[DFT-r2SCAN] KRb3Pd2O4 (space group Cm): ρ_calc = 5.435 g/cm^3, mean NN distance = 2.374 angstrom, unit-cell edge length a = 9.472 angstrom, lattice parameter b = 6.164 angstrom, lattice constant c = 6.361 angstrom, β (conventional cell) = 109.7 deg
[DFT-r2SCAN] AgCuHgGeS₄ (space group I4̄): ρ_calc = 5.551 g/cm^3, mean NN distance = 2.332 angstrom, unit-cell edge length a = 5.633 angstrom, lattice constant c = 10.80 angstrom, mean Ge-site bond distance (CN = 4) = 2.249 angstrom
[DFT-HSE06] Sb₂S₃ (space group Fdd2): ρ_calc = 3.640 g/cm^3, mean NN distance = 2.494 angstrom, unit-cell edge length a = 11.91 angstrom, lattice parameter b = 13.63 angstrom, average distance from the S site to the atoms in its nearest-neighbour shell = 2.992 angstrom [experiment: Sb2S3 (orthorhombic, Pnma): density = 4.6 g/cm³]
[DFT-r2SCAN] CaRhZn (space group Imma): ρ_calc = 6.438 g/cm^3, mean NN distance = 2.756 angstrom, unit-cell edge length a = 5.264 angstrom, lattice parameter b = 5.672 angstrom, lattice constant c = 7.200 angstrom, mean Rh-site bond distance (CN = 6) = 2.707 angstrom
[DFT-r2SCAN] InGaBi2 (space group P3m1): ρ_calc = 7.082 g/cm^3, mean NN distance = 2.816 angstrom, unit-cell edge length a = 4.649 angstrom, lattice constant c = 22.64 angstrom, mean Bi-site bond distance (CN = 4) = 2.843 angstrom
[DFT-PBEsol] Ca₅MgLa₄ (space group P2/m): ρ_calc = 3.600 g/cm^3, mean NN distance = 3.583 angstrom, unit-cell edge length a = 6.345 angstrom, lattice parameter b = 3.724 angstrom, lattice constant c = 15.34 angstrom, β (conventional cell) = 96.87 deg
[DFT-r2SCAN] RbLiZnSe2 (space group I-4m2): ρ_calc = 4.299 g/cm^3, mean NN distance = 2.738 angstrom, unit-cell edge length a = 4.149 angstrom, lattice constant c = 14.17 angstrom, mean Se-site bond distance (CN = 4) = 2.519 angstrom
[DFT-PBEsol] Ir6Ge2Si (space group P-6): ρ_calc = 16.96 g/cm^3, mean NN distance = 2.424 angstrom, unit-cell edge length a = 6.308 angstrom, lattice constant c = 3.768 angstrom, average distance from the Ir site to the atoms in its nearest-neighbour shell = 2.684 angstrom
[DFT-r2SCAN] Lu₂S₃ (space group C2/c): ρ_calc = 6.204 g/cm^3, mean NN distance = 2.639 angstrom, unit-cell edge length a = 6.767 angstrom, lattice parameter b = 11.35 angstrom, lattice constant c = 6.613 angstrom, β (conventional cell) = 109.9 deg [experiment: Lu2S3 (rhombohedral, R-3c): density = 6.26 g/cm³ (298 K)]
[DFT-r2SCAN] NbAl₃ (space group R3̄m): ρ_calc = 4.617 g/cm^3, mean NN distance = 2.805 angstrom, mean nearest-neighbour (NN) distance of niobium for a coordination number of 12 = 2.807 angstrom [experiment: NbAl3 (tetragonal, I4/mmm): density = 4.46 g/cm³ (theoretical density)]
[DFT-r2SCAN] Ba₄AuGa (space group P4/mmm): ρ_calc = 5.194 g/cm^3, mean NN distance = 3.456 angstrom, unit-cell edge length a = 4.094 angstrom, lattice constant c = 15.56 angstrom, average distance from the Ba site to the atoms in its nearest-neighbour shell = 3.673 angstrom
[DFT-r2SCAN] Hg₂Tl₄ClF₃ (space group C222): ρ_calc = 7.968 g/cm^3, mean NN distance = 2.780 angstrom, unit-cell edge length a = 6.329 angstrom, lattice parameter b = 13.66 angstrom, lattice constant c = 6.319 angstrom, mean nearest-neighbour (NN) distance of fluorine for a coordination number of 4 = 2.598 angstrom
[DFT-r2SCAN] VPd2 (space group Immm): ρ_calc = 10.35 g/cm^3, mean NN distance = 2.681 angstrom, unit-cell edge length a = 2.716 angstrom, lattice parameter b = 3.776 angstrom, lattice constant c = 8.255 angstrom, mean V-site bond distance (CN = 12) = 2.707 angstrom [experiment: a = 2.75, b = 3.751, c = 8.25 Å (diffraction, on the paper's own axes)]
[DFT-r2SCAN] Au₂PdInSb (space group P3m1): ρ_calc = 11.28 g/cm^3, mean NN distance = 2.765 angstrom, unit-cell edge length a = 4.128 angstrom, lattice constant c = 7.353 angstrom, mean Pd-site bond distance (CN = 7) = 2.783 angstrom
[DFT-r2SCAN] PbLaLiSeTe2 (space group Cmcm): ρ_calc = 6.265 g/cm^3, mean NN distance = 2.847 angstrom, unit-cell edge length a = 4.483 angstrom, lattice parameter b = 14.29 angstrom, lattice constant c = 11.38 angstrom, mean Li-site bond distance (CN = 4) = 2.685 angstrom
[DFT-r2SCAN] A15 V3Sn (space group Pm-3n), -1.5% uniaxial strain along [110]: ρ_calc = 7.516 g/cm^3, mean NN distance = 2.536 angstrom, shortest Sn nearest-neighbour distance = 2.754 angstrom, first-shell Sn bond distance (max.) = 2.760 angstrom, average strain perpendicular to the loading direction = 0.670 %
[DFT-r2SCAN] MoIr₂Al (space group P4/mmm): ρ_calc = 14.95 g/cm^3, mean NN distance = 2.623 angstrom, unit-cell edge length a = 2.838 angstrom, lattice constant c = 6.996 angstrom, mean Ir-site bond distance (CN = 12) = 2.722 angstrom
[r2SCAN+rVV10] HfWMo2Te8 (space group C2): ρ_calc = 8.148 g/cm^3, mean NN distance = 2.742 angstrom, unit-cell edge length a = 7.253 angstrom, lattice parameter b = 12.48 angstrom, lattice constant c = 7.326 angstrom, β (conventional cell) = 104.5 deg
[DFT-r2SCAN] Ca₄Si₂SeS₇ (space group Pm): ρ_calc = 2.653 g/cm^3, mean NN distance = 2.333 angstrom, unit-cell edge length a = 6.060 angstrom, lattice parameter b = 9.437 angstrom, lattice constant c = 6.063 angstrom, β (conventional cell) = 110.2 deg
[DFT-r2SCAN] CaAl₂Ga₂O₇ (space group P1̄): ρ_calc = 3.688 g/cm^3, mean NN distance = 1.811 angstrom, unit-cell edge length a = 5.531 angstrom, lattice parameter b = 7.875 angstrom, lattice constant c = 7.910 angstrom, mean nearest-neighbour (NN) distance of gallium for a coordination number of 4 = 1.845 angstrom
[DFT-r2SCAN] Ti₄Cr₄CN₃ (space group I4mm): ρ_calc = 6.019 g/cm^3, mean NN distance = 1.991 angstrom, unit-cell edge length a = 4.215 angstrom, lattice constant c = 14.08 angstrom, mean nearest-neighbour (NN) distance of nitrogen for a coordination number of 6 = 2.077 angstrom, mean nearest-neighbour (NN) distance of carbon for a coordination number of 6 = 2.080 angstrom
[DFT-r2SCAN] MoCuPt (space group I4mm): ρ_calc = 13.98 g/cm^3, mean NN distance = 2.668 angstrom, unit-cell edge length a = 2.736 angstrom, lattice constant c = 11.25 angstrom, mean Cu-site bond distance (CN = 12) = 2.691 angstrom
[DFT-r2SCAN] RbKSe₆At₂ (space group R3): ρ_calc = 3.649 g/cm^3, mean NN distance = 2.781 angstrom, unit-cell edge length a = 7.198 angstrom, lattice constant c = 30.99 angstrom, mean Rb-site bond distance (CN = 6) = 3.570 angstrom
[DFT-r2SCAN] AgTlSe (space group Pnma): ρ_calc = 8.742 g/cm^3, mean NN distance = 2.863 angstrom, unit-cell edge length a = 8.427 angstrom, lattice parameter b = 4.669 angstrom, lattice constant c = 7.555 angstrom, mean Se-site bond distance (CN = 4) = 2.778 angstrom [experiment: density = 8.93 g/cm³ (TiNiSi type, X-ray diffraction), a = 7.476, b = 4.638, c = 8.69 Å (diffraction, on the paper's own axes)]
[DFT-r2SCAN] Pd4SiGe (space group Imma): ρ_calc = 9.685 g/cm^3, mean NN distance = 2.390 angstrom, unit-cell edge length a = 5.342 angstrom, lattice parameter b = 5.352 angstrom, lattice constant c = 12.63 angstrom, mean nearest-neighbour (NN) distance of silicon for a coordination number of 9 = 2.588 angstrom
[DFT-r2SCAN] GaSbSSe₃ (space group P1): ρ_calc = 4.339 g/cm^3, mean NN distance = 2.366 angstrom, unit-cell edge length a = 5.907 angstrom, lattice parameter b = 5.998 angstrom, lattice constant c = 6.467 angstrom, mean Sb-site bond distance (CN = 4) = 2.471 angstrom
[DFT-HSE06] Cs₂RbAsF₆ (space group Fm3̄m), uniaxially strained by -0.8% along [110]: ρ_calc = 4.180 g/cm^3, mean NN distance = 2.378 angstrom, shortest Cs nearest-neighbour distance = 3.350 angstrom, first-shell Cs bond distance (max.) = 3.399 angstrom, average strain perpendicular to the loading direction = 0.308 %
[DFT-r2SCAN] rhombohedral BaTiO₃ (space group R3m): ρ_calc = 5.961 g/cm^3, mean NN distance = 2.068 angstrom, unit-cell edge length a = 5.677 angstrom, lattice constant c = 6.982 angstrom, mean Ba-site bond distance (CN = 6) = 2.811 angstrom [experiment: a = 5.657, c = 6.957 Å (diffraction); BaTiO3 (P4mm): density = 6.02 g/cm³ (300 K)]
[DFT-r2SCAN] Ti2Nb2N3 (space group C2/m): ρ_calc = 6.811 g/cm^3, mean NN distance = 2.107 angstrom, unit-cell edge length a = 10.08 angstrom, lattice parameter b = 3.012 angstrom, lattice constant c = 5.267 angstrom, β (conventional cell) = 99.30 deg
[DFT-r2SCAN] CrCu3 (space group Pm-3m): ρ_calc = 8.049 g/cm^3, mean NN distance = 2.606 angstrom, unit-cell edge length a = 3.685 angstrom, mean Cu-site bond distance (CN = 12) = 2.606 angstrom
[DFT-r2SCAN] Ta₂Au₃ (space group P4/nmm): ρ_calc = 18.19 g/cm^3, mean NN distance = 2.829 angstrom, unit-cell edge length a = 3.431 angstrom, lattice constant c = 14.78 angstrom, mean Ta-site bond distance (CN = 10) = 2.868 angstrom
[DFT-HSE06] ordered Mg₀.₆Zn₀.₄Se (space group I4̄m2): ρ_calc = 3.968 g/cm^3, mean NN distance = 2.526 angstrom, unit-cell edge length a = 4.128 angstrom, lattice constant c = 29.40 angstrom, mean Zn-site bond distance (CN = 4) = 2.487 angstrom